arsenic, 2D slab, +3% uniaxial strain in its plane, at right angles to a shortest lattice vector, other dimensions held by SevenNet-l3i5 (machine-learned potential) → strain-induced change in total energy 2.833 meV atom⁻¹, 2D uniaxial stress σ (positive in tension) 0.656 N/m
ScGaAlN3 [P3m1] by HSE06 → theoretical E_gap 3.73 eV
Chevrel-phase BaMo₆S₈, +1.6% biaxial strain in the (0001) plane by PET-OMat-S (machine-learned potential) → strain-induced change in total energy 2.868 meV atom⁻¹, mean in-plane normal stress in the tension-positive convention 1.375 GPa
cubic YPS [Fd3̄m, #227], at 6 GPa by rSCAN → theoretical direct gap E_g,dir 5.729 eV
trigonal MgBe₂P₂ [P3̄m1, #164] by PBE → lowest ω_opt(Γ) (< 0 if imaginary) 160.1 cm-1, mean high-frequency relative permittivity 9.617, isotropically averaged refractive index n(λ → ∞) 3.101, birefringence (n_e − n_o) 0.051
monoclinic Pt₅Ni₃Ge₂Si₆ [Pm, #6], +1.5% uniaxial strain along [100] by PET-OMat-S (machine-learned potential) → cell volume per atom 14.7 A^3/atom
monoclinic V₂Ni₂O₃F₉ [C2, #5] by PBE+U → lattice parameter along the a axis 9.205 angstrom, lattice constant b 5.289 angstrom, c 9.507 angstrom, lattice angle β of the conventional cell 107.7 deg
elemental silicon-II, +3% uniaxial strain along [110] by GFN1-xTB (tight binding) (remark: without LO-TO splitting) → highest phonon wavenumber at q = 0 (without LO–TO splitting) 275 cm-1; vs observed: unstrained Si (diamond cubic, Fd-3m): highest zone-centre phonon 520 cm⁻¹ (single crystal, micro-Raman)
tetragonal MgGeSi₂P₄ [I4̄, #82] by PBE → cell volume per atom 21.3 A^3/atom
monoclinic ordered Sn₀.₃₇₅Si₀.₆₂₅ [Cm, #8], -1.2% uniaxial strain along [100] by PET-OMat-S (machine-learned potential) → cell volume per atom 25.4 A^3/atom
monoclinic ZrGeSi₂O₈ [C2/m, #12] by PBEsol → hole conductivity effective mass (directional harmonic mean) 1.489 m_0
trigonal ordered HgS₀.₅Se₀.₅ [P3m1, #156], +2.4% biaxial strain in the (0001) plane, other dimensions held by PBEsol → theoretical E_gap 0.00 eV